Relaxed structures from a DFT study of interstitial P in Sc2O3 (Ia-3)

They can include metastable forms and reference structures, such as a clean host or a free molecule. Learned potentials proposed many of the starting structures, and made any amorphous part.

A periodic cell (O48PSc32, charge +1), relaxed in r2SCAN with forces of up to 0.16 eV/Å left:
81
Lattice="0 0 -9.8336 0 9.8336 0 9.8336 0 0" pbc="T T T"
Sc 0.011 0.03 -9.776
Sc 7.388 2.127 -9.795
Sc 2.459 2.842 -9.828
Sc 4.926 4.94 -9.817
Sc 2.481 7.736 -9.804
O 3.588 1.35 -8.948
O 6.319 3.658 -8.875
O 1.389 6.204 -8.9
O 8.438 8.542 -8.909
O 4.011 8.479 -8.554
O 8.899 1.407 -8.488
O 0.945 3.548 -8.525
O 8.517 5.81 -8.476
O 5.848 6.341 -8.52
O 6.215 0.953 -8.437
O 3.63 4.019 -8.415
O 1.275 8.896 -8.245
Sc 9.77 7.283 -7.833
Sc 4.957 2.508 -7.717
Sc 2.944 0.099 -7.475
Sc 2.134 4.956 -7.37
Sc 7.698 9.823 -7.388
Sc 7.025 4.928 -7.349
Sc 0.016 2.514 -7.02
Sc 4.911 7.387 -7.023
O 1.387 1.038 -6.392
O 8.562 4.014 -6.278
O 3.663 5.859 -6.276
O 8.831 8.364 -6.276
O 6.155 8.907 -6.302
O 4.022 1.426 -6.214
O 5.886 3.543 -6.18
O 0.97 6.514 -6.164
O 8.379 1.312 -5.879
O 3.354 8.592 -5.859
O 1.411 3.713 -5.847
O 6.32 6.229 -5.836
Sc 0.8 9.07 -5.689
Sc 4.887 0.024 -4.894
Sc 2.497 2.169 -4.927
Sc 4.973 4.905 -4.891
Sc 0.004 4.981 -4.9
Sc 7.351 7.735 -4.907
Sc 7.403 2.838 -4.831
Sc 2.584 6.926 -4.823
P 9.185 0.668 -4.254
O 6.226 1.323 -3.999
O 3.547 3.655 -3.969
O 8.459 6.267 -3.956
O 1.501 8.484 -3.884
O 1.015 1.498 -3.592
O 8.943 3.644 -3.602
O 4.058 6.279 -3.574
O 5.852 8.479 -3.618
O 3.609 0.965 -3.514
O 6.23 3.989 -3.485
O 1.322 5.848 -3.493
O 8.545 8.88 -3.449
Sc 4.906 2.48 -2.797
Sc 0.04 7.372 -2.756
Sc 7.029 0.093 -2.459
Sc 2.133 0.024 -2.41
Sc 2.828 4.91 -2.413
Sc 7.74 4.96 -2.444
Sc 9.778 2.46 -2.09
Sc 4.939 7.41 -2.083
O 1.29 3.98 -1.38
O 6.21 5.881 -1.374
O 3.638 8.922 -1.374
O 8.545 0.924 -1.28
O 5.878 1.44 -1.286
O 3.986 3.549 -1.266
O 8.913 6.321 -1.271
O 0.956 8.459 -1.212
O 1.388 1.306 -0.901
O 8.429 3.638 -0.934
O 3.526 6.238 -0.906
O 6.326 8.577 -0.943
Sc 4.962 0.032 -0.029
Sc 0.002 4.894 -0.019
Sc 7.358 7.04 -0.014

A periodic cell (O48PSc32, charge +2, atomic moments summing to 0.6 μB), relaxed in r2SCAN with forces of up to 0.23 eV/Å left:
81
Lattice="0 0 -9.8336 0 9.8336 0 9.8336 0 0" pbc="T T T"
Sc 4.907 4.927 -9.819
O 1.417 6.197 -8.996
O 8.409 8.604 -8.962
O 3.522 1.305 -8.899
O 6.298 3.636 -8.891
O 8.879 1.42 -8.567
O 1.309 8.986 -8.566
O 0.96 3.539 -8.55
O 8.557 5.859 -8.466
O 5.864 6.308 -8.538
O 3.979 8.453 -8.549
O 6.196 0.944 -8.426
O 3.616 4.004 -8.429
Sc 0.031 7.439 -8.182
Sc 4.906 2.475 -7.734
Sc 2.799 0.007 -7.386
Sc 7.683 0.039 -7.429
Sc 2.159 4.948 -7.427
Sc 7.048 4.922 -7.369
Sc 9.83 2.466 -7.065
Sc 4.938 7.381 -7.043
O 1.301 6.985 -6.489
O 1.277 0.97 -6.307
O 8.534 3.925 -6.271
O 3.631 5.873 -6.277
O 8.991 8.265 -6.266
O 6.28 8.875 -6.279
O 3.966 1.421 -6.223
O 5.849 3.516 -6.216
O 8.428 1.223 -5.881
O 1.375 3.74 -5.877
O 6.294 6.191 -5.856
O 3.613 8.588 -5.857
P 9.8 7.033 -5.63
Sc 4.93 0.064 -4.942
Sc 2.479 2.156 -4.943
Sc 7.308 2.757 -4.933
Sc 4.917 4.882 -4.927
Sc 0.022 0.126 -4.837
Sc 2.682 7.129 -4.813
Sc 7.18 7.679 -4.777
Sc 9.748 4.674 -4.746
O 6.301 1.28 -3.961
O 3.506 3.643 -3.974
O 1.452 8.615 -3.979
O 8.254 6.144 -3.817
O 3.619 0.971 -3.559
O 0.938 1.463 -3.641
O 8.79 3.412 -3.578
O 1.304 5.857 -3.628
O 4.055 6.293 -3.592
O 5.777 8.474 -3.599
O 8.519 8.881 -3.586
O 6.167 3.942 -3.523
Sc 4.894 2.46 -2.789
Sc 9.81 7.36 -2.821
Sc 2.133 0.037 -2.465
Sc 2.807 4.917 -2.46
Sc 7.013 0.019 -2.447
Sc 7.632 4.867 -2.392
Sc 9.824 2.46 -2.077
Sc 4.919 7.382 -2.061
O 8.533 0.953 -1.426
O 1.276 3.989 -1.432
O 6.182 5.855 -1.36
O 3.632 8.926 -1.407
O 5.845 1.399 -1.28
O 3.965 3.541 -1.28
O 8.899 6.317 -1.259
O 0.924 8.457 -1.327
O 1.395 1.316 -0.963
O 8.442 3.612 -0.908
O 3.526 6.221 -0.95
O 6.302 8.552 -0.938
Sc -0.001 0.072 -0.07
Sc 2.499 7.767 -0.063
Sc 4.908 0.017 0
Sc 7.352 2.126 -0.004
Sc 2.459 2.815 -0.01
Sc 9.825 4.882 -0.039
Sc 7.339 7.02 -0.025

A periodic cell (O48PSc32, charge +4, atomic moments summing to 0.7 μB), relaxed in r2SCAN with forces of up to 0.19 eV/Å left:
81
Lattice="0 0 -9.8336 0 9.8336 0 9.8336 0 0" pbc="T T T"
Sc 2.561 2.926 -9.784
Sc 4.916 4.926 -9.826
Sc 4.982 9.832 -9.811
Sc 7.268 6.905 -9.739
P 0.846 0.854 -8.992
O 3.592 1.314 -8.921
O 6.32 3.65 -8.901
O 1.377 6.344 -8.85
O 8.393 8.464 -8.836
O 9.209 1.218 -8.648
O 1.194 9.217 -8.628
O 6.342 0.987 -8.463
O 0.919 3.591 -8.526
O 5.8 6.281 -8.499
O 3.94 8.472 -8.524
O 3.632 4.004 -8.427
O 8.548 5.827 -8.409
Sc 4.975 2.489 -7.719
Sc 9.758 7.313 -7.668
Sc 2.118 4.972 -7.35
Sc 2.924 0.057 -7.279
Sc 7.018 4.912 -7.334
Sc 7.721 9.786 -7.312
Sc 4.916 7.373 -7.002
Sc 0.056 2.564 -6.911
O 8.56 3.997 -6.289
O 3.636 5.869 -6.297
O 6.223 8.899 -6.313
O 1.312 0.918 -6.247
O 4.003 1.413 -6.208
O 5.87 3.543 -6.201
O 0.938 6.319 -6.188
O 8.912 8.454 -6.124
O 8.474 1.311 -5.899
O 1.416 3.631 -5.833
O 6.327 6.225 -5.83
O 3.549 8.561 -5.846
Sc 4.927 0.012 -4.927
Sc 9.832 0.028 -4.853
Sc 2.491 2.12 -4.864
Sc 7.378 2.834 -4.926
Sc 0.014 4.912 -4.914
Sc 4.93 4.931 -4.911
Sc 2.507 7.017 -4.929
Sc 7.371 7.705 -4.884
O 6.282 1.34 -4.04
O 3.546 3.638 -3.969
O 8.47 6.197 -3.975
O 1.432 8.546 -4.01
O 8.902 3.525 -3.616
O 1.341 5.8 -3.559
O 4.009 6.324 -3.612
O 5.863 8.467 -3.642
O 3.652 0.938 -3.521
O 0.99 1.377 -3.497
O 6.228 4.007 -3.515
O 8.591 8.889 -3.3
Sc 0.098 7.269 -2.933
Sc 4.915 2.503 -2.822
Sc 6.906 0.098 -2.571
Sc 2.835 4.914 -2.463
Sc 7.707 4.955 -2.469
Sc 2.172 9.761 -2.526
Sc 9.787 2.524 -2.115
Sc 4.958 7.372 -2.133
O 8.464 1 -1.447
O 1.314 3.942 -1.367
O 6.199 5.862 -1.372
O 1.006 8.395 -1.377
O 3.714 8.911 -1.387
O 5.831 1.43 -1.29
O 3.997 3.549 -1.279
O 8.894 6.544 -1.244
O 8.454 3.715 -0.93
O 3.527 6.223 -0.939
O 6.536 8.591 -0.947
Sc 8.975 8.969 -0.867
O 1.217 1.201 -0.627
Sc 7.32 2.17 -0.077
Sc 2.528 7.723 -0.053
Sc 0.029 4.981 -0.007
